Calculated properties

| crystal | symmetry | case | functional | remark | result | experimental value |
|---|---|---|---|---|---|---|
| rhombohedral silver aluminum selenide (AgAlSe2) | No. 166 | - | HSE06 | - | volume 23.3 Å³/atom | AgAlSe2 (I-42d): volume = 23.83 Å³/atom (diffraction) |
| monoclinic AgBa2Cu3O4 | No. 12 | at 3 GPa | r2SCAN | - | lowest optical phonon at the zone centre (negative if imaginary) 21.97 cm⁻¹ | - |
| orthorhombic tungsten (W) | No. 66 | - | GFN1-xTB (tight binding) | - | volume 17.4 Å³/atom | W (Im-3m): volume = 15.85 Å³/atom (298 K, diffraction) |
| tetragonal Co2Si2Ti | No. 139 | - | PET-OMat-S (machine-learned potential) | - | volume 12.9 Å³/atom | - |
| triclinic B3KS5 | No. 1 | - | PBEsol | doubtful | hole mass (harmonic mean over directions) 4.326 m_e | - |
| K2SnZn2Te4 | C2/m | - | PBEsol | - | calculated band gap 0.40 eV | - |
| triclinic copper niobate (CuNb2O6) | No. 2 | - | optPBE-vdW | not the ground state | formation energy -2.39 eV/atom | - |
| orthorhombic BGaIn4P6 | No. 21 | on the lattice of In4GaBAs6 | GW (G₀W₀@r2SCAN) | - | calculated smallest direct gap 0.735 eV | - |